Simulation summary

formula & symmetry & experiment & method & volume [Å3/atom] \\
\hline
Sn₂Si₃C₂Ge₃ & Cm & - & PET-OMat-S (machine-learned potential) & 19 \\
Sb₂Se₃ & Pnma & volume 27.09 Å³/atom (diffraction) & PBE+D4 & 26 \\
Li2SrGeS4 & I-42m & volume 20.73 Å³/atom (293 K, diffraction) & DFT-LDA & 20 \\
LiGd₃Ag₄ & Im-3m & - & DFT (PBEsol) & 22 \\
Zn₃CdTe₄ & P-43m & - & PET-OMAD-S (machine-learned potential) & 30 \\
Ta₂WCN₂ & Pm & - & DFT (PBEsol) & 11 \\
ZrTaC₂ & R-3m & - & DFT (PBEsol) & 12 \\
Li4Ge2Se5S & P1 & - & DFT (PBE) & 24 \\
Fe2Co5 & C2/m & - & DFT (PBEsol) & 11 \\
rock-salt PbTe & - & volume 33.36 Å³/atom (120 K, diffraction) & PET-OMat-S (machine-learned potential) & 35 \\
AuPdSn₂ & P-3m1 & - & DFT (PBE) & 22 \\
CuAu2 & C2/c & - & EAM (force field) & 15 \\
BiSbSe3 & R3m & - & PBEsol+D3(BJ) & 27 \\
Si₃Ge & P-4m2 & - & WC & 21 \\
SnSiO₄ & Pmn2₁ & - & rigid-ion Morse (force field) & 10 \\
Mn2SeTe & P4mm & - & rev-vdW-DF2 & 20 \\
3C-GaP & - & volume 20.24 Å³/atom (diffraction) & GFN1-xTB (tight binding) & 23 \\
TiBr₄ & C2/c & TiBr4 (Pa-3): volume 35.67 Å³/atom (diffraction) & PBE+D3(BJ) & 29 \\
AlBAs2 & R3m & - & SevenNet-l3i5 (machine-learned potential) & 19 \\
elpasolite Cs₂NaScF₆ & Fm-3m & - & DFT (PBEsol) & 17 \\
Sn2CSi5 & Cm & - & PET-OMAD-S (machine-learned potential) & 20 \\
Ga₂AlBN₂As₂ & Pm & - & PET-OMat-S (machine-learned potential) & 15 \\
RbFeCl3 & P63/mmc & - & r²SCAN+rVV10 & 25 \\
theta-Al₂O₃ & - & volume 9.37 Å³/atom (diffraction) & DFT (PBEsol) & 9 \\
tetragonal Fe₂B & - & volume 9.24 Å³/atom (diffraction) & DFT (PBE) & 9 \\
Mo2CoS4 & C2/m & volume 15.82 Å³/atom (diffraction) & PET-OMat-S (machine-learned potential) & 15 \\
Ga2B2N2SbAs & Pm & - & r2SCAN meta-GGA & 14 \\
Ga₂Al₃PSb₄ & R3m & - & PET-OMat-S (machine-learned potential) & 28 \\
HfTiSi₂ & P2₁/m & - & DFT (PBE) & 16 \\
InMo & Pm-3m & - & r2SCAN meta-GGA & 18 \\
HfTiO4 & I-4m2 & - & PBE+U & 13 \\
Na₂Pb₇ & P-3m1 & - & r2SCAN meta-GGA & 34 \\